Calculated properties

Task: estimate the optPBE-vdW result for InPt$_9$TiHf (space group I4/mmm) (at p = 4 GPa).
Answer: cell volume per atom 16 Å^3/atom

Q: What does r2SCAN give for MoCr4Al (space group F-43m) (+1.5% uniaxial strain along [110])?
A: The cell volume per atom is 13 Å^3/atom.

Q: What does r2SCAN give for NiTi$_3$S$_6$ (space group R-3) (+1.5% uniaxial deformation along [1-100])?
A: The cell volume per atom is 17 Å^3/atom.
Experiment gives unstrained NiTi3S6 (R-3) a volume of 16.95 Å³/atom (diffraction).

Task: estimate the TASK result for RhSrNaF6 (space group P312) (+2.4% biaxial strain in the (0001) plane) (remark: doubtful).
Answer: electron effective mass 6.86 m_e

Task: estimate the GLLB-SC result for Al$_4$Ga$_3$InN$_8$ (space group P3m1) (at p = 6 GPa).
Answer: hole effective mass (harmonic mean over directions) 0.896 m_e

Q: What does SevenNet-0 (machine-learned potential) give for Al$_4$Co$_3$ (space group I4/mmm) (+1.5% isotropic strain within the (001) plane)?
A: The energy relative to the unstrained structure is 3.303 meV per atom and the mean in-plane normal stress in the tension-positive convention is 2.893 GPa.

Q: What does PBEsol give for Au$_2$Ca$_2$AsSb (space group P3m1)?
A: The cell volume per atom is 23 Å^3/atom.

Task: estimate the r2SCAN result for Cu2Al2SiGeSe8 (space group C2) (remark: doubtful).
Answer: hole effective mass (harmonic mean over directions) 0.685 m_e

Task: estimate the PBEsol+DMFT result for Ni$_3$Al$_3$Co$_4$ (space group P3m1).
Answer: largest screened d-shell local moment in the paramagnetic phase 0.952 μB, maximum short-time (τ = 0) d-shell moment 1.684 μB and effective mass enhancement 2.049

Q: What does rev-vdW-DF2 give for Sn$_2$MoS$_4$Se$_2$ (space group C2/m)?
A: The cell volume per atom is 22 Å^3/atom.

Task: estimate the r2SCAN+rVV10 result for Sn2Zn2TeSSe2 (space group P3m1) (at 2 GPa).
Answer: a 3.945 angstrom, c-axis length 15.44 angstrom, mass density 5.473 g/cm3, nearest-neighbor distance averaged over all atoms 2.544 angstrom, shortest Se–neighbor distance in the first coordination shell 2.698 angstrom and largest Se–ligand distance in the first coordination shell 2.706 angstrom

Task: estimate the r2SCAN result for orthorhombic BaSi2 (space group Pnma) (+1.5% biaxial strain in the (010) plane, other dimensions held).
Answer: hole effective mass (harmonic mean over directions) 0.557 m_e, energy relative to the unstrained structure 2.831 meV per atom and mean in-plane normal stress in the tension-positive convention 1.059 GPa